PBEsol+DMFT predicts that full-Heusler TaFe2Al in Fm-3m, #225 (at a pressure of 16 GPa) has a largest lasting magnetic moment of any d shell in the paramagnetic regime of 0.000 μ_B and a maximum equal-time d-shell moment of 1.583 μ_B. r²SCAN+D3(BJ) gives CaCdF2Cl2 in P2/m, #10 an average volume per atom of 19.6 Å3/atom. PET-OMat-S (machine-learned potential) predicts that Mg2Zr2Hg in I4/mmm has a lowest zone-center optical phonon frequency (negative if imaginary) of 84.80 cm⁻¹. DFT (PBEsol) gives CoSn2 in Fm-3m, #225 (-1% biaxial strain parallel to (001)) an average volume per atom of 18.8 Å3/atom. As measured, unstrained CoSn2 (I4/mcm) has a volume of 18.42 Å³/atom (diffraction). DFT-LDA gives FrNa2AsSe4 in I-42m, #121 (remark: without LO-TO splitting) a highest optical phonon frequency at Γ of 289 cm⁻¹. r²SCAN0+SOC predicts that Cd4HgSeTe4 in I-4, #82 (+2.4% strain applied along the [110] axis) has a calculated bandgap energy of 1.73 eV. DFT-LDA predicts that NaAsF6 in R-3, #148 has an electron effective mass of 0.94 m₀. DFT (PBEsol) predicts that TiTa2N in P4/nmm, #129 has a calculated bandgap energy of 0.00 eV. r²SCAN+D3(BJ) gives HfSSe in P3m1 (at 6 GPa) an average volume per atom of 21.1 Å3/atom. DFT (r2SCAN) gives LiInF4 in Cmmm, #65 a directionally averaged hole effective mass (harmonic mean) of 1.753 m₀. MACE-MPA-0 (machine-learned potential) predicts that InAl5P3Sb3 in P3m1, #156 has an elastic stiffness constant C44 of 23.64 GPa, a Poisson's ratio (Voigt–Reuss–Hill average) of 0.323, an empirically predicted hardness HV of 3.897 GPa, a polycrystalline longitudinal sound velocity of 5.074 km/s, a vt (polycrystal) of 2.596 km/s and an elastic Debye temperature θD of 293.9 K. r²SCAN+SOC predicts that CsAlS2 in C2/c, #15 has a calculated bandgap energy of 4.09 eV.